KLaSe4 (P4/nbm, tetragonal) was studied in DFT-r2SCAN, where its atomic volume equals 29.1 Å³ per atom. Within r2SCAN+rVV10, AuGeTe (P-3m1, trigonal) is found to have an atomic volume of 24.6 Å³ per atom. Within DFT-r2SCAN, IrRu5 (P-62m, hexagonal) is found to have an atomic volume of 13.6 Å³ per atom. Ba7CuO48Ru16 (Cm, monoclinic) was studied in DFT-r2SCAN, where its atomic volume equals 14.9 Å³ per atom. BaCaO6SrW (Pc, monoclinic) was studied in DFT-r2SCAN, where its atomic volume equals 14.4 Å³ per atom. InS3Si (P-31m, trigonal) was studied in DFT-HSE06, where its atomic volume equals 25.4 Å³ per atom. Within DFT-r2SCAN, MnPb7Sn8Te16 (Cm, monoclinic) is found to have an atomic volume of 33.4 Å³ per atom. In the lab, IrSSb (Pca21) shows a volume of 18.23 Å³/atom (diffraction). IrSSb (Pca21, orthorhombic) was studied in DFT-r2SCAN, where its atomic volume equals 18.7 Å³ per atom. KNdO2 (R-3m, rhombohedral) was studied in DFT-HSE06, where its atomic volume equals 17.8 Å³ per atom. CuSbTe2 (Pnma, orthorhombic) was studied in r2SCAN+rVV10, where its atomic volume equals 28.7 Å³ per atom. HfN3Sc2 (C2/m, monoclinic) was studied in r2SCAN+rVV10, where its atomic volume equals 11.3 Å³ per atom. Within r2SCAN+rVV10, CdMg2Te4Zn (I-42m, tetragonal) is found to have an atomic volume of 32.4 Å³ per atom. CaDy2Te4 (C2/m, monoclinic) was studied in DFT-r2SCAN, where its atomic volume equals 35.1 Å³ per atom. Al3N4Sc (Amm2, orthorhombic) was studied in DFT-r2SCAN, where its atomic volume equals 11.4 Å³ per atom. Within r2SCAN+D4, NdB (R-3m) is found to have an atomic volume of 19.0 Å³ per atom. Within r2SCANh, Cu8Ga7O16Sb (C2/m, monoclinic) is found to have an atomic volume of 11.4 Å³ per atom. Within r2SCAN+rVV10, In2Te6Zr3 (C2/m, monoclinic) is found to have an atomic volume of 30.7 Å³ per atom. Experimentally, O2Sn (P42/mnm) has a volume of 11.91 Å³/atom (diffraction). Within HSEsol, rutile O2Sn (P42/mnm, tetragonal) is found to have an atomic volume of 11.8 Å³ per atom. Within r2SCANh, BiN27Sc18Y8 (P-3m1, trigonal) is found to have an atomic volume of 12.5 Å³ per atom. In experiments on Na3AlP2 (Ibam), the volume is 22.63 Å³/atom (diffraction). Na3AlP2 (Ibam) was studied in DFT-HSE06, where its atomic volume equals 22.4 Å³ per atom. Within DFT-r2SCAN, Cr3Ni5 (Cmmm) is found to have an atomic volume of 11.3 Å³ per atom. Within DFT-r2SCAN, As2Ge3Te6 (R-3m, rhombohedral) is found to have an atomic volume of 27.9 Å³ per atom. BPt6 (C2/c, monoclinic) was studied in DFT-r2SCAN, where its atomic volume equals 14.4 Å³ per atom. GaAlP2S8 (P222) was studied in r2SCAN+rVV10, where its atomic volume equals 25.2 Å³ per atom. B2Bi2O7Sr (P63/m, hexagonal) was studied in DFT-r2SCAN, where its atomic volume equals 13.0 Å³ per atom. TiIn (P4/mmm) was studied in DFT-r2SCAN, where its atomic volume equals 19.4 Å³ per atom. KLi2PSe4 (I-42m, tetragonal) was studied in r2SCAN+rVV10, where its atomic volume equals 24.3 Å³ per atom. CaIn2Pt (Cmcm, orthorhombic) was studied in DFT-r2SCAN, where its atomic volume equals 22.7 Å³ per atom. Within r2SCAN+rVV10, BaBi2Ga (C2/c, monoclinic) is found to have an atomic volume of 32.6 Å³ per atom. Bi2Sb2Se3Te3 (R3m, rhombohedral) was studied in r2SCAN+rVV10, where its atomic volume equals 31.1 Å³ per atom. Within DFT-r2SCAN, CaF5Lu (C2/c, monoclinic) is found to have an atomic volume of 17.0 Å³ per atom. Within DFT-r2SCAN, BiScSe3 (P21/m, monoclinic) is found to have an atomic volume of 28.1 Å³ per atom.